Simulation summary

orthorhombic Ni2GeSi (Pmc2_1), uniaxial [100] strain of -1.5% by MACE-MPA-0 (machine-learned potential) -> atomic volume 12.8 A^3/atom
wurtzite InP (P6_3mc), uniaxial [0001] strain of +3% by revPBE -> atomic volume 27.9 A^3/atom [experiment: unstrained InP (F-43m): volume 25.41 Å³/atom (diffraction)]
trigonal Zn3CdS4 (P3m1) by PBE -> atomic volume 21.6 A^3/atom
PbGePAs (R3m), at 2 GPa by LDA -> atomic volume 26.6 A^3/atom
molybdomenite (PbSeO3) by r2SCAN+rVV10 -> atomic volume 15.5 A^3/atom [experiment: volume 16.00 Å³/atom (diffraction)]
trigonal ZnMgO2 (P3m1), uniaxial [0001] strain of -2% by PBE -> atomic volume 12.2 A^3/atom
hexagonal HgCaOS (P6_3mc) by LDA -> atomic volume 19.0 A^3/atom
ZrTa6C7 (R-3m) by PBEsol -> atomic volume 11.2 A^3/atom
tetragonal NaKSe (P4/nmm) by PET-MAD-S 1.6+D3(BJ) (machine-learned potential) -> atomic volume 30.4 A^3/atom [experiment: NaKSe (Pnma): volume 28.00 Å³/atom (diffraction)]
rhombohedral InGa4As2Sb3 (R3m) by PBE -> atomic volume 28.8 A^3/atom
SnSi3 (P3m1) by vdW-DF-C09 -> atomic volume 23.8 A^3/atom
rhombohedral SnTiBiLiO6 (R3), uniaxial [11-20] strain of +1.5% by PET-OMat-S (machine-learned potential) -> atomic volume 12.5 A^3/atom